First-principles data

With GGA-PBEsol, we obtain for CoNi2Ga3 [#123] (pressurized to 8 GPa) (remark: without LO-TO splitting) a highest zone-center phonon frequency of 258 cm-1.
Calculations on ordered Ta5Mo0.5W0.5 [#12] (under biaxial strain of -1.5% in the (001) plane) with DFT-LDA yield a density of states within about 0.4 eV of the Fermi level of 1.097 states/eV per atom.
Experimentally, CuInTe2 (I-42d) has a band gap of 0.95 eV. With HISS, we obtain for CuInTe2 [#122] a calculated band gap of 1.48 eV.
With r2SCAN meta-GGA, we obtain for Ba2LuPdO6 [#225] a volume of 14.2 Å³/atom.
Calculations on ordered Sn0.8Ge0.2Te [#79] ([100]–[001] shear strain: +2.25%) with r2SCAN meta-GGA yield a calculated band gap of 0.34 eV.
With HISS, we obtain for VPd2Pt [#123] (under biaxial strain of -1.6% in the (100) plane) (remark: doubtful: the cells may be in different spin or electronic states, so their differences needn't come from the stated change) a net magnetic moment of 0.43 μB/atom.
With GGA-PBEsol, we obtain for La2Ir2Ag [#71] (remark: without LO-TO splitting) a highest zone-center phonon frequency of 177 cm-1.
Calculations on Y2AgSi [#225] with HSE06 hybrid DFT yield a volume of 22.5 Å³/atom.
With GGA-PBEsol, we obtain for Sc3TiAu4 [#123] a density of states within about 0.2 eV of the Fermi level of 0.891 states/eV per atom, a spin polarisation near the Fermi level of 8.28 %, a shear modulus (Hill average) of 39.40 GPa, a Young's modulus (Hill average) of 106.9 GPa, an elastic constant C11 of 155.0 GPa and an elastic constant C12 of 105.6 GPa.
Calculations on CsRbCaClI3 [#44] with r2SCAN meta-GGA (remark: doubtful) yield a hole mass (harmonic mean over directions) of 1.599 m_e.
With r2SCAN+SOC, we obtain for SrLa2Ga3 [P4/mmm] a density of states within about 0.2 eV of the Fermi level of 0.572 states/eV per atom.
With r2SCAN meta-GGA, we obtain for TaAgZn2 [#99] a phonon-limited resistivity at 300 K of 10.7 μΩ cm.
Calculations on Ti6InBi [#187] with GGA-PBEsol (remark: doubtful: the cell and its end members may not have kept one structure) yield an energy of mixing from Ti3In and Ti3Bi in the P63/mmc structure of -7.009 meV/atom.
With HSE06 hybrid DFT, we obtain for SrNb2Cu2 [I4/mmm] (on the lattice of SrNb2Ir2) a calculated band gap of 0.00 eV.
Calculations on stannite-type Cu2HgSiTe4 (uniaxial strain ∥ [100]: +1.6%) with r2SCAN meta-GGA yield a calculated band gap of 0.25 eV.
With r2SCAN+rVV10, we obtain for Pb6SnTe7 [#166] a calculated band gap of 0.86 eV.
With r2SCAN meta-GGA, we obtain for K2PbSnBi2 [#156] a density of 5.774 g/cm³, a mean distance to the nearest neighbour of 3.226 Å, a lattice constant a of 4.596 Å, a lattice constant c of 12.92 Å and a mean distance from the Bi site to its 3 nearest neighbours of 3.039 Å.
Calculations on TaPbP [P4/nmm] with HSE03 yield a calculated band gap of 0.00 eV.
With HSE06 hybrid DFT, we obtain for W3Se4Te2 [#164] (at the lattice parameters of Zr3Se4Te2) a density of states within about 0.2 eV of the Fermi level of 0.416 states/eV per atom.
Calculations on anti-ThCr2Si2-type Gd2BiO2 (under biaxial strain of +2% in the (001) plane) with r2SCAN meta-GGA yield a lowest optical phonon at the zone centre (negative if imaginary) of 49.88 cm⁻¹.
With MVS, we obtain for Ba3Au2Cd2As4 [#164] a calculated band gap of 0.35 eV.
With PBEsol+DMFT, we obtain for ordered V3Mo0.5W1.5 [#38] a largest lasting moment of a d shell in the paramagnet of 0.217 μB, a largest instantaneous moment of a d shell of 1.850 μB and a mass enhancement of the quasiparticles of 1.179.
With PET-OMAD-S (machine-learned potential), we obtain for Sc3AuGa2AlGe2 [#38] a formation energy of -0.71 eV/atom.
Calculations on NbMoSeTe3 [#156] (under biaxial strain of -3% in the (0001) plane) with r2SCAN meta-GGA yield a net magnetic moment of 0.13 μB/atom.
Calculations on MgZr2Rh [P4mm] (+1.5% uniaxial strain along [110]) with r2SCAN meta-GGA (remark: without LO-TO splitting) yield a highest zone-center phonon frequency of 284 cm-1.
Calculations on Cu2B2SSe3 [C2] with GGA-PBEsol (remark: doubtful) yield a static dielectric constant of 10.6.
With GLLB-SC, we obtain for ordered Mg0.75Zn0.25Se0.25Te0.75 [#8] (biaxially strained by +1.5% in the (100) plane, cell otherwise fixed) a calculated smallest direct gap of 2.919 eV.
With MACE-MPA-0+D3(BJ) (machine-learned potential), we obtain for ordered In0.75Ga0.25S [#160] (at the lattice parameters of In3GaSe4) a lowest optical phonon at the zone centre (negative if imaginary) of 11.89 cm⁻¹.
With GGA-PBEsol, we obtain for MgScCo2Ni2 [#44] a density of states within about 0.4 eV of the Fermi level of 1.048 states/eV per atom, a spin polarisation near the Fermi level of -34.77 %, a shear modulus (Hill average) of 75.20 GPa, a Young's modulus (Hill average) of 193.2 GPa, a highest zone-centre vibration of the computed cell of 350.1 cm⁻¹ and a largest spin moment on one atom of 1.023 μB.
With LDA+SOC, we obtain for CuSnO2 [#194] a density of states within about 0.2 eV of the Fermi level of 0.563 states/eV per atom, a largest spin moment on one atom of 0.593 μB and a largest orbital moment on one atom, in size of 0.064 μB.
Calculations on ScIn2AlN4 [Cmmm] (-1% uniaxial strain along [001]) with DFT-LDA yield a volume of 11.0 Å³/atom.
Calculations on MgHgTe2 [Pmn21] (at 4 GPa) with GGA-PBEsol (remark: doubtful: two programs disagree under PBEsol; without LO-TO splitting) yield a highest zone-center phonon frequency of 291 cm-1.